Simulation summary

With r2SCAN, we obtain for Cs$_2$GaH$_4$I [P2$_1$/m] a ΔH$_f$ of -0.64 eV per atom. With r2SCAN, we obtain for cerium cobalt phosphide (CeCo₅P₃) [P4/mmm] a ΔH$_f$ of -0.61 eV per atom. Calculations on cadmium metaborate [C2] with HSE06 yield a ΔH$_f$ of -2.12 eV per atom. With PBE, we obtain for NbS [P63mc] a ΔH$_f$ of -0.96 eV per atom. Calculations on CdZnS$_2$ [I-42d] with HSEsol yield a ΔH$_f$ of -0.86 eV per atom. With r2SCAN, we obtain for YMgNi [Cmcm] a ΔH$_f$ of -0.29 eV per atom. Calculations on wolframite-type MnReO4 [P2/c] with r2SCAN yield a ΔH$_f$ of -1.83 eV per atom. Calculations on perovskite scandium chromite with r2SCAN+U yield a ΔH$_f$ of -3.14 eV per atom. Calculations on HgBrF [Pnma] with HSEsol yield a ΔH$_f$ of -1.03 eV per atom. With r2SCAN, we obtain for Lu$_3$GeB [Pm-3m] a ΔH$_f$ of -0.46 eV per atom. Calculations on RbAs [P212121] with PBE yield a ΔH$_f$ of -0.43 eV per atom. Calculations on NaCdSbS4 [I-4] with r2SCAN yield a ΔH$_f$ of -0.61 eV per atom. Calculations on copper hydride [P6$_3$mc] with r2SCAN yield a ΔH$_f$ of 0.12 eV per atom. As measured, it has a formation enthalpy of 5.1 kcal/mol (298 K). Calculations on GdCu2I5 [I4/m] with r2SCAN yield a ΔH$_f$ of -0.85 eV per atom. Calculations on bismuth oxysulfide [Pnnm] with PBE yield a ΔH$_f$ of -0.94 eV per atom. Calculations on NaCa$_2$ReH$_6$ [P2$_1$/c] with r2SCAN yield a ΔH$_f$ of -0.48 eV per atom. Calculations on D023 titanium trialuminide with PBE yield a ΔH$_f$ of -0.40 eV per atom. Experiment gives TiAl3 (DO22, I4/mmm) a formation enthalpy of -146.4 kJ/mol (298 K). With r2SCAN+rVV10, we obtain for K2CrS2F4 [C2/m] a ΔH$_f$ of -2.34 eV per atom. Calculations on BaCaTi$_2$O$_5$ [P4/mmm] with r2SCAN+U yield a ΔH$_f$ of -3.17 eV per atom. Calculations on Ti$_2$H$_3$ [P-4m2] with PBEsol yield a ΔH$_f$ of -0.52 eV per atom. Experiment gives TiH1.5 (alloy, Fm-3m) a formation enthalpy of -98.39 kJ/mol (reaction calorimetry with H2 gas at 323 K). Calculations on NdZn$_2$Ga$_2$ [I4/mmm] with r2SCAN yield a ΔH$_f$ of -0.58 eV per atom. Calculations on NaNiAs [P4/nmm] with r2SCAN yield a ΔH$_f$ of -0.43 eV per atom. Calculations on BiHgF5 [P3m1] with HSE06 yield a ΔH$_f$ of -1.94 eV per atom. Calculations on MnGaGe [P4/nmm] with r2SCAN+rVV10 yield a ΔH$_f$ of -0.13 eV per atom.